DFT results

GGA-PBE gives cubic Pd2ScLi (Fm-3m, cubic) a density of 6.83 g/cm³, an energy above competing phases of -25 meV/atom, a cohesive energy of 4.01 eV/atom and a states at Fermi level of 0.48 per eV per atom.
HSE gives rhombohedral YLuTlCl7 (R3, rhombohedral) a calculated band gap of 5.45 eV.
GGA-PBE predicts that rhombohedral SnMnF6 (R-3, rhombohedral) has an energy of formation of -2.45 eV per atom.
r²SCAN+rVV10 predicts that orthorhombic PdCs2I2Br2 (Cmmm, orthorhombic) has a volume of 43.6 Å³ per atom.
r²SCAN+U gives rhombohedral Pd3NiNa4F12 (R3, rhombohedral) a net moment of 0.00 μB per atom.
r²SCAN predicts that Na2UTcO6 (P21/c) has a volume of 12.5 Å³ per atom.
r²SCAN gives monoclinic Ni3RbO6 (C2/m, monoclinic) (remark: the magnetic order is undecided) a largest atomic moment of 0.80 μB, a magnetisation of 0.00 T and a lead of parallel spins over the best other order of -1 meV per magnetic atom.
r²SCAN predicts that half-Heusler PdScSb has a net moment of 0.00 μB per atom.
r²SCAN predicts that rhombohedral Sr4Ni2O11P2 (R-3m, rhombohedral) has a largest atomic moment of 1.47 μB, a magnetisation of 0.00 T and a lead of parallel spins over the best other order of -253 meV per magnetic atom.
In experiments on MnO(OH) (manganite, P21/c), the density is 4.38 g/cm³ (single crystal, calculated from X-ray cell). r²SCAN+rVV10 predicts that MnO(OH) (Pmn21) has a density of 4.26 g/cm³, an energy above competing phases of 22 meV/atom and a cohesive energy of 4.61 eV/atom.
r²SCAN gives monoclinic Cr2BaTe4 (P21/m, monoclinic) a calculated least direct gap of 0.53 eV.
DD-RSH-CAM with spin-orbit coupling predicts that trigonal Lu2O2S (P-3m1, trigonal) has a calculated excess of the least direct gap over the band gap by DD-RSH-CAM of 0.07 eV.
HSE predicts that Pb2O(SO4) (C2/m) has a calculated band gap of 4.30 eV.
r²SCAN predicts that trigonal Al2Ni2La (P-3m1, trigonal) has a volume of 19.0 Å³ per atom.
r²SCAN+rVV10 predicts that hexagonal WTa2SnS6 (P6322, hexagonal) has a mass that the first step gives off as S of 1.9 %.
GGA-PBEsol predicts that tetragonal LaRbF4 (P4/mmm, tetragonal) has a density of 4.64 g/cm³.
r²SCAN+rVV10 gives trigonal SnHfCl6 (P312, trigonal) a volume of 29.6 Å³ per atom.
r²SCAN+U predicts that rhombohedral WVLiCl6 (R3, rhombohedral) has a calculated band gap of 2.84 eV.
As measured, CaCsCl3 (Pm-3m) has a density of 2.9 g/cm³. r²SCAN+rVV10 gives cubic perovskite CaCsCl3 a density of 3.00 g/cm³, an energy above competing phases of -19 meV/atom and a cohesive energy of 4.08 eV/atom.
GGA-PBE predicts that orthorhombic ZrAg2Cs2Te4 (C222, orthorhombic) has an energy of formation of -0.81 eV per atom.
r²SCAN gives tetragonal Pt3IrTh2Ge4 (P4mm, tetragonal) a volume of 18.9 Å³ per atom.
r²SCAN+rVV10 predicts that hexagonal BeMnGe (P63/mmc, hexagonal) has a net moment of 0.00 μB per atom.
In experiments on SiP (Cmc21), the volume is 20.64 Å³/atom (293 K, diffraction). r²SCAN+rVV10 predicts that monoclinic SiP (C2/m, monoclinic) has a volume of 20.7 Å³ per atom.
r²SCAN gives RuSeS (P213) a volume of 16.3 Å³ per atom.
r²SCAN predicts that hexagonal RhMg3 (P63/mmc, hexagonal) has a density of 4.19 g/cm³, an energy above competing phases of 46 meV/atom, a cohesive energy of 2.94 eV/atom and a states at Fermi level of 0.36 per eV per atom.
HSE predicts that cubic YKCs2Cl6 (Fm-3m, cubic) has a calculated least direct gap of 6.44 eV and a density of 2.81 g/cm³.
r²SCAN gives LiPdPb (Cmcm) an energy of formation of -0.44 eV per atom.
HSEsol predicts that Sr3AsS2 (P-62m) has a calculated band gap of 1.05 eV.
r²SCAN+U predicts that Mg2CoO4 (Fd-3m) has a net moment of 0.00 μB per atom.
HSE gives monoclinic VAg3O4 a calculated band gap of 2.06 eV.
r²SCAN+U fit to orders predicts that tetragonal VOF2 (P4/nmm, tetragonal) (transition: Néel) has a Curie-Weiss temperature by the fit to orders of -100 K, a magnon bandwidth by the fit to orders of 52 meV and a magnon speed by the fit to orders of 20.8 km/s.
r²SCAN+rVV10 predicts that orthorhombic La2GeI2 (Pmc21, orthorhombic) has a net moment of 0.00 μB per atom.